{"formula": "scheelite-type WPbO4", "case": "initial structure: I41/a", "xc": "PET-MAD-S 1.6 (machine-learned potential)", "V/N [Å3/atom]": 15.0, "experiment": "volume = 15.04 Å³/atom (290 K, diffraction)"}
{"formula": "Al4CdP4Se", "sg": "R3m", "xc": "MACE-MPA-0 (machine-learned potential)", "VRH shear modulus G [GPa]": 34.38, "VRH Young's modulus [GPa]": 90.56, "single-crystal elastic constant C11 [GPa]": 140.1, "single-crystal elastic constant C12 [GPa]": 57.95, "single-crystal elastic constant C13 [GPa]": 49.44, "single-crystal elastic constant C33 [GPa]": 148.7}
{"formula": "TaTiGe", "sg": "I4/mmm", "xc": "PET-OMat-S (machine-learned potential)", "formation energy from the elements [eV per atom]": -0.46}
{"formula": "Al2ZnSc3", "sg": "P4/mmm", "xc": "r²SCAN+rVV10+SOC", "formation energy from the elements [eV per atom]": -0.48}
{"formula": "ZnSr3N2O", "sg": "P4/mmm", "xc": "LDA", "Debye temperature derived from elastic moduli [K]": 397.4}
{"formula": "β-TaNO", "sg": "P21/c", "case": "+1.6% biaxial strain in the (010) plane, other dimensions held", "xc": "PET-OMAD-S+D3(BJ) (machine-learned potential)", "energy relative to the unstrained structure [meV atom⁻¹]": 10.24, "half-trace of the in-plane stress tensor (compression negative) [GPa]": 9.602}
{"formula": "Cd2ZnMg3Cl6", "sg": "C2/m", "xc": "r2SCAN", "remark": "doubtful: it relaxed to a cell whose proportions differ from the given one's by over 8%", "electron effective mass [mₑ]": 0.20}
{"formula": "SnLi2GeTe4", "sg": "Fmm2", "xc": "optB88-vdW", "electronic DOS in a window of about ±0.2 eV centered on the Fermi energy [states/eV per atom]": 0.092}
{"formula": "SnPb4Te5", "sg": "Immm", "xc": "r²SCAN+rVV10", "remark": "doubtful: it includes the strain energy of another functional's geometry", "formation energy from the elements [eV per atom]": -0.45}
{"formula": "Ir4Fe", "sg": "R-3m", "xc": "PBEsol", "S-wave velocity of the polycrystalline material [km/s]": 3.197, "Debye temperature derived from elastic moduli [K]": 442.8}
{"formula": "BiSnIn2Pd", "sg": "P3m1", "xc": "PET-OMat-S (machine-learned potential)", "formation energy from the elements [eV per atom]": -0.12}
{"formula": "SnPbSi2O8", "sg": "P2/m", "xc": "PBEsol", "remark": "doubtful", "static dielectric constant ε0": 16.2}
{"formula": "TlK2AsF6", "sg": "R3", "xc": "r2SCAN", "remark": "without LO-TO splitting", "highest optical phonon frequency at Γ [cm-1]": 561}
{"formula": "Ir2Si", "sg": "P-62m", "xc": "LDA", "V/N [Å3/atom]": 13.6}
{"formula": "GaAgTi2", "sg": "Fm-3m", "xc": "rMS-RPBEl", "formation energy from the elements [eV per atom]": -0.23}
{"formula": "ZnCuAgGeTe4", "sg": "I-4", "xc": "AM05", "remark": "doubtful: it includes the strain energy of another functional's geometry", "formation energy from the elements [eV per atom]": -0.13}
{"formula": "TaSn2Sb3O12", "sg": "P1", "xc": "HSEsol", "remark": "doubtful: it includes the strain energy of another functional's geometry", "SnSb2O6–SnTa2O6 mixing energy (C2/c endmembers as reference) [meV atom⁻¹]": -14.50}
{"formula": "Ni5Ag3", "sg": "Cmmm", "case": "on the lattice of Pd5Ag3", "xc": "MVS", "remark": "doubtful", "electronic DOS in a window of about ±0.2 eV centered on the Fermi energy [states/eV per atom]": 1.670}
{"formula": "4H-SnS2", "sg": "P63mc", "case": "(0001) in-plane biaxial strain of +1%", "xc": "rev-vdW-DF2", "calculated Eg [eV]": 0.90, "experiment": "unstrained SnS2 (4-layer polytype, P63mc): band gap = 2.22 eV (optical absorption)"}
{"formula": "PbHg2ZnS4", "sg": "Pmm2", "xc": "rVV10", "V/N [Å3/atom]": 26.8}
{"formula": "SnK4GeSe2Te2", "sg": "Pm", "xc": "BEEF-vdW", "V/N [Å3/atom]": 40.4}
{"formula": "TlCl2Br", "sg": "Cm", "case": "at a pressure of 4.5 GPa", "xc": "HSE06+D3", "calculated Eg [eV]": 2.89}
{"formula": "Ca2Ba2IBr7", "sg": "Cm", "case": "cell parameters taken from Sr2Ca2IBr7", "xc": "r²SCAN+D3(BJ)", "nearest-neighbor distance averaged over all atoms [Å]": 2.945, "average of the 6 shortest interatomic distances from the Ba site [Å]": 3.174}
{"formula": "RhAgCs2Cl6", "sg": "P-3m1", "case": "(10-10) in-plane biaxial strain of -2%", "xc": "HSE06", "calculated Eg [eV]": 2.42}